Simulation summary

[LDA] GeS2 (#137): computed bandgap energy = 0.82 eV [observed: GeS2 (phase not stated): band gap 3.4 eV]
[r²SCAN] InN4Y3 (#12), C2/m configuration, 46% heteroatomic pairs: computed bandgap energy = 1.19 eV
[HSE03] AsBIn2P2 (#156): computed bandgap energy = 0.00 eV
[PBEsol0] Cl3CsCu2 (#63): computed bandgap energy = 4.32 eV [observed: Cl3CsCu2 (Cmcm): optical gap 4.33 eV (film, 90 K, optical absorption)]
[PBE0] BiSbSe2Te (#160) (remark: doubtful: the step to a band edge, which was taken from another method's bands, may not hold here): computed bandgap energy = 0.58 eV [observed: BiSbSe2Te (tetradymite solid solution, R-3m): band gap 0.3 eV (77 K, scanning tunneling spectroscopy)]
[HSE] InO3Y (#155): computed bandgap energy = 4.20 eV [observed: InO3Y (P63cm): band gap 3.8 eV (powder, diffuse reflectance edge)]
[PW91] Sb (Pm-3m), at 1 GPa: computed bandgap energy = 0.00 eV [observed: Sb (amorphous) at ambient pressure: band gap 0.1 eV]
[GGA-PBEsol] AlGa2InO6 (#164), (10-10)-plane biaxial strain: +1.5%: computed bandgap energy = 1.76 eV